When tetragonal NpSb (P4/mmm, #123) is calculated with r2SCAN meta-GGA (remark: doubtful: it relaxed to a cell whose proportions differ from the given one's by over 8%), the net magnetic moment μ is 2.17 μ_B/atom.
When orthorhombic WAlO4 (Pmmm, #47) is calculated with r2SCAN meta-GGA, the mean atomic volume is 10.2 A^3/atom. When WAlO4 (C2/m) is measured, the volume is 9.78 Å³/atom (diffraction).
When cubic Co8Fe4AlSi3 (Pm-3m, #221) is calculated with TASK, the net magnetic moment μ is 1.44 μ_B/atom.
When tetragonal CdTiGa2 (P4/mmm, #123) is calculated with DFT (PBEsol), the formation energy per atom is -0.28 eV/atom.
We ran PET-MAD-S 1.6 (machine-learned potential) on orthorhombic CdHg4Se3STe (C2221, #20) (-1% biaxial strain in the (010) plane) and found that its mean atomic volume is 29.8 A^3/atom.
We ran DFT (PBEsol) on cubic MgSnF6 (Fm-3m, #225) and found that its mean atomic volume is 15.5 A^3/atom.
We ran PET-OMat-S (machine-learned potential) on rhombohedral In5AsAlP7 (R3m, #160) (-2% biaxial strain in the (0001) plane) and found that its mean atomic volume is 24.4 A^3/atom.
When orthorhombic FeAg3F7 (Cmmm, #65) is calculated with WC (remark: doubtful: it includes the strain energy of another functional's geometry), the formation energy per atom is -1.37 eV/atom.
When tetragonal SbSO (I4/mmm, #139) is calculated with MS0, the formation energy per atom is -0.70 eV/atom.
When L10 CoPt (spins parallel) is calculated with AM05, the net magnetic moment μ is 1.14 μ_B/atom. As measured, CoPt (P4/mmm) has a net moment of 1.2 μB/atom.
When monoclinic Mg2Al (C2/c, #15) is calculated with DFT (PBEsol), the density of electronic states g(E) within roughly 0.2 eV on either side of the Fermi level is 0.440 states/eV per atom.
When orthorhombic Ga5N2PAs2 (Imm2, #44) is calculated with HSE06 hybrid DFT (remark: doubtful), the theoretical bandgap is 0.31 eV.
When orthorhombic CoCu3Al4 (Cmmm, #65) is calculated with DFT (PBEsol), the density of electronic states g(E) within roughly 0.2 eV on either side of the Fermi level is 0.283 states/eV per atom.
When cubic Ba2CoUO6 (Fm-3m, #225) is calculated with PBEsol+SOC (remark: doubtful), the density of electronic states g(E) within roughly 0.2 eV on either side of the Fermi level is 0.570 states/eV per atom.
We ran r²SCAN+D3(BJ) on triclinic C2H6N10O2 (P-1, #2) (+2% biaxial strain in the (001) plane) and found that its mean atomic volume is 9.0 A^3/atom. As measured, unstrained C2H6N10O2 (P-1) has a volume of 8.73 Å³/atom (153 K, diffraction).
We ran SevenNet-0 (machine-learned potential) on monoclinic Y3Cu2Pd2Ga4 (Cm, #8) (+1.5% biaxial strain in the (001) plane) and found that its mean atomic volume is 19.0 A^3/atom.
When trigonal SrBi2O6 (P-31m, #162) is calculated with r2SCAN meta-GGA, the harmonic mean of the directional hole effective masses is 3.846 m₀.
We ran HSE06 hybrid DFT on tetragonal VRh2 (I4/mmm, #139) (remark: without LO-TO splitting) and found that its highest optical phonon frequency at Γ is 309 cm^-1.
We ran LDA (VWN) on Kr (Im-3m) and found that its theoretical bandgap is 6.80 eV. In the lab, Kr (solid, Fm-3m) shows a band gap of 11.7 eV (from Wannier series limit, n=2 and 3 lines, optical exciton series).
When tetragonal Zn2SnSe4 (I-42m, #121) is calculated with DFT (PBEsol), the B_0 is 36 GPa.
We ran optB88-vdW on monoclinic K2TaNbO6 (Cm, #8) and found that its effective mass of electrons is 0.60 m₀.
We ran r2SCAN meta-GGA on RbGaAsH (P63mc) and found that its elastic-constant Debye temperature T_D is 284.3 K.
When orthorhombic Al2NAs (Pmma, #51) (on the lattice of Al2NP) is calculated with BEEF-vdW (remark: doubtful: the gap is so narrow that the bands may be crossed or inverted), the theoretical bandgap is 0.06 eV.
We ran SOGGA on monoclinic CsAlSe2 (C2/c, #15) and found that its formation energy per atom is -1.11 eV/atom.